* WMn2Ga (Fm-3m): DFT-LDA net moment 0.13 μB per atom
* Na3LiBr4 (Pm-3m): DFT-LDA transverse speed of sound in a polycrystal 2.079 km/s, elastic Debye temperature 241.7 K
* Al5As4Sb (I-4), +1.6% uniaxial strain along [001], other dimensions held: GFN1-xTB (tight binding) energy relative to the unstrained cell 1.595 meV/atom, uniaxial stress, positive in tension 1.411 GPa
* CsRbP2F8 (C2): PBE0 calculated smallest direct gap 6.863 eV
* La2In2O2Se3S (Pmc21): HSE06 hybrid DFT lowest optical phonon at the zone centre (negative if imaginary) -39.98 cm⁻¹
* AuAsS2 (P-1): DFT (PBEsol) transverse speed of sound in a polycrystal 1.331 km/s, elastic Debye temperature 155.2 K
* scheelite-type LuVO4, +1.2% biaxial strain in the (110) plane: TPSSh calculated smallest direct gap 3.512 eV [observed: unstrained LuVO4 (I41/amd): band gap 3.87 eV (luminescence excitation spectra)]
* Heusler HfPd2Sn (Fm-3m): DFT (PBEsol) (remark: without LO-TO splitting) top optical phonon 147 cm⁻¹
* InAlS2 (C2/c), on the lattice of InAlSe2: HSE06 hybrid DFT calculated band gap 1.26 eV
* Hf3ZrSe8 (P-3m1), at 2 GPa: r²SCAN+rVV10 lowest optical phonon at the zone centre (negative if imaginary) 19.75 cm⁻¹
* Ge3N4 (P31c), +2.4% uniaxial strain along [11-20]: r²SCAN+D3(BJ) energy relative to the unstrained cell 5.638 meV/atom, uniaxial stress, positive in tension 6.158 GPa
* A15 V3Sn (Pm-3n), -1% uniaxial strain along [110]: PET-MAD-S 1.6 (machine-learned potential) volume 14.9 Å³ per atom [observed: unstrained V3Sn (Pm-3n): volume 15.44 Å³/atom (diffraction)]